Computed values

r2SCAN run on AlS (space group P6₃/mmc) finished: mass density = 2.16 g/cm3, ΔE vs. competing phases = 18 meV per atom, cohesive energy per atom = 4.29 eV atom⁻¹
r2SCAN+U run on BaCo₂(PO₄)₂ (space group R3̄) finished: E_form = -2.5 eV atom⁻¹
r2SCAN+rVV10 run on Zr₃AsS₅ (space group C2/m) finished: E_form = -1.6 eV atom⁻¹
r2SCAN+U+rVV10 run on CaCu2O3 (space group Pmmn) finished: bulk modulus K = 58 GPa
r2SCAN+U run on Li2VO2Cl (space group C2/m) finished: average volume per atom = 11 Å³ per atom
r2SCAN run on Ba₃SrHf₄O₁₂ (space group Im3̄m) finished: E_form = -3.6 eV atom⁻¹
r2SCAN+U+rVV10 run on NiGa₂O₄ (space group Imma), temperature: 300 (remark: without scattering by spins) finished: phonon thermal conductivity κph in the direction where it is highest, from the Boltzmann equation with r2SCAN+U at room temperature = 38.97 W/m·K, r2SCAN+U BTE mean phonon thermal conductivity at room temperature neglecting phonon-isotope scattering = 39.15 W/m·K, r2SCAN+U phonon thermal conductivity in the a direction at room temperature from Boltzmann transport theory = 38.46 W/m·K, r2SCAN+U phonon thermal conductivity in the b direction at room temperature from the Boltzmann transport equation = 37.99 W/m·K, κL along c at room temperature (r2SCAN+U, phonon BTE) = 38.97 W/m·K; vs expt.: NiGa2O4 (alloy, Fd-3m): thermal conductivity = 9 W/(m K) (film, 50 nm, 295 K, time-domain thermoreflectance), thermal conductivity = 4 W/(m K) (film, 40 nm, 295 K, time-domain thermoreflectance)
Boltzmann equation in r2SCAN+U, with Al's mass set to 45 run on 3R-CuAlO₂, temperature: 300, grain: 20, mass of: Al, mass: 45.0 finished: interband tunnelling share of the lattice thermal conductivity at room temperature (Boltzmann equation, r²SCAN+U, modified mass for one element) = 0.33 %, 4ph share of the total scattering rate of heat-carrying phonons at room temperature (r2SCAN+U phonon BTE, mass substitution on one element) = 10.3 %, phonon mean free path at 50% cumulative lattice thermal conductivity at room temperature (BTE, r2SCAN+U, one element's mass changed) = 109.0 nm, lattice thermal conductivity along the a axis at room temperature from the Boltzmann transport equation using r²SCAN+U, with the mass of one element altered = 46.22 W/m·K, κ_lat,b(300 K) from r²SCAN+U BTE calculations with the mass of one atomic species changed = 46.22 W/m·K, c-axis lattice thermal conductivity at room temperature from the Boltzmann transport equation in r2SCAN+U with the atomic mass of one element modified = 72.88 W/m·K
Boltzmann equation in r2SCAN+rVV10 run on MgTe (space group R3̄m), temperature: 300 finished: Tr(κL)/3 at room temperature from DFT (r2SCAN) and the Boltzmann transport equation = 2.38 W/m·K, lattice contribution to the thermal conductivity along the least conducting axis at room temperature, calculated by solving the BTE with the r²SCAN functional = 2.31 W/m·K, lattice thermal conductivity anisotropy ratio κ_max/κ_min at room temperature (BTE, r2SCAN) = 1.09, ⟨Γ/ω⟩ (phonon BTE, r2SCAN, 300 K) = 4.96 %, r2SCAN BTE coherent share of κ_lat at room temperature = 11.80 %
r2SCAN+U run on Zn₂NiSeO₆ (space group C2/c) finished: phonon mean free path at 50% cumulative lattice thermal conductivity at room temperature (BTE, r2SCAN+U) = 124.5 nm, Γ_4ph/Γ_total of heat-carrying phonons at room temperature (r2SCAN+U, BTE) = 5.6 %
r2SCAN run on Mo₂O (space group C2/m) finished: mass density = 9.47 g/cm3, cohesive energy per atom = 5.24 eV atom⁻¹, D(EF) = 0.588 per eV per atom
PBEsol run on Bi3Ti3O11 (space group Pn-3) finished: mass density = 7.96 g/cm3, ΔE vs. competing phases = 42 meV per atom, D(EF) = 0.30 per eV per atom
r2SCAN run on AuO₂ (space group P4₂/mnm) finished: mass density = 10.73 g/cm3, cohesive energy per atom = 2.93 eV atom⁻¹, D(EF) = 0.276 per eV per atom
DD-r2SCANH with spin-orbit coupling run on chalcopyrite CuAlTe₂ finished: calculated E_gap = 2.2 eV; vs expt.: band gap = 2.06 eV (approximate)
r2SCANh, of the electrons alone, at long wavelengths run on GaSiAs (space group P2₁2₁2₁) finished: n_max − n_min = 0.416, refractive index (RI) = 4.163
r2SCAN+rVV10 run on irarsite (IrAsS) (space group P2₁3), (100) slab finished: E_surf = 1.8 J/m2